First-principles data

- Fe₄As (Pm3̄m): DFT (LDA) magnetization M 1.9 μB per atom
- Ge2SiN4 (Cc), +2.4% biaxial strain in the (001) plane: DFT (PBEsol) atomic volume 11 Å³/atom
- indium(III) phosphide (InP), +1.5% (001) biaxial strain: CHGNet 0.3.0 (machine-learned potential) energy difference ΔE with respect to the unstrained lattice 1.163 meV per atom, direction-averaged in-plane stress σip (positive for tension) 0.486 GPa
- ordered Sn₀.₂₅Ge₀.₅Si₀.₂₅ (Cm), ordered, space group Cm, 50% unlike pairs: DFT (PBE) energy measured from that of the Cm ordering with an unlike-pair fraction of 62% 9.803 meV per atom
- VTiNbO₆ (Cm), -1.5% (001) biaxial strain: MACE-MPA-0 (machine-learned potential) atomic volume 12 Å³/atom
- ordered Ba₀.₅Sr₀.₅HfO₃ (Pmm2), under 3 GPa: DFT (r2SCAN) cell length a 4.112 Å, lattice parameter b 8.223 Å, unit-cell parameter c 4.112 Å, D_calc 8.096 g/cm3, avg. NN distance rNN 2.217 Å, mean Hf-site bond distance (CN = 6) 2.056 Å
- ordered Hf₀.₆Zr₀.₄Se₂ (P3̄m1): PBE+D3(BJ) (remark: without LO-TO splitting) maximum zone-center phonon frequency (no LO-TO splitting) 263 cm^-1
- actinium mononitride (AcN) (P6₃mc), +1.5% (0001) biaxial strain: TPSS energy difference ΔE with respect to the unstrained lattice 2.262 meV per atom, direction-averaged in-plane stress σip (positive for tension) 0.968 GPa
- carbon (C) (Fd3̄m): DFT (PBEsol) VRH shear modulus G 527.6 GPa, Young's modulus (Voigt–Reuss–Hill average) 1139 GPa, C11 1071 GPa, C12 141.2 GPa, C44 574.0 GPa [experiment: shear modulus = 535 GPa (diamond), Young's modulus = 1000 GPa (diamond, 298 K), C11 = 1076 GPa (diamond, 300 K), C12 = 125.2 GPa (diamond), C44 = 575.8 GPa (diamond, single crystal, 298 K)]
- hexagonal gallium(III) phosphide, -0.5% (0001) biaxial strain: PET-MAD-S 1.6 (machine-learned potential) atomic volume 20 Å³/atom [experiment: unstrained GaP (F-43m): volume = 20.24 Å³/atom (diffraction)]
- BaY2Zr (P-6m2): PET-MAD-S 1.6 (machine-learned potential) VRH shear modulus G 11.03 GPa, Young's modulus (Voigt–Reuss–Hill average) 29.46 GPa, C11 52.48 GPa, C12 31.62 GPa, C13 10.19 GPa, C33 60.48 GPa
- GeBiSbS₄, freestanding sheet, in-plane strain: +0.8%, biaxial: DFT (LDA) avg. NN distance rNN 2.648 Å, distance between the outermost atomic planes 9.725 Å, shortest S–neighbor distance in the first coordination shell 2.486 Å, largest S–ligand distance in the first coordination shell 2.969 Å
- Ba₂LaTaO₆ (P4/mmm): DFT (r2SCAN) calculated band-gap energy 0.0 eV
- Fe₂Co₂N (P4/mmm), -1.6% (001) biaxial strain: DFT (LDA) calculated band-gap energy 0.0 eV
- CoAu2Cu (C2/m): SevenNet-0 (machine-learned potential) VRH shear modulus G 17.53 GPa, Young's modulus (Voigt–Reuss–Hill average) 50.47 GPa
- Nb₄AlC₃ MAX phase, under 4 GPa: DFT (PBEsol) cell length a 3.104 Å, unit-cell parameter c 23.96 Å, D_calc 7.218 g/cm3, avg. NN distance rNN 2.256 Å, shortest Al–neighbor distance in the first coordination shell 2.851 Å, largest Al–ligand distance in the first coordination shell 3.104 Å [experiment: Nb4AlC3 (P63/mmc) at ambient pressure: a = 3.13, c = 24.121 Å (powder, X-ray diffraction), density = 6.98 g/cm³]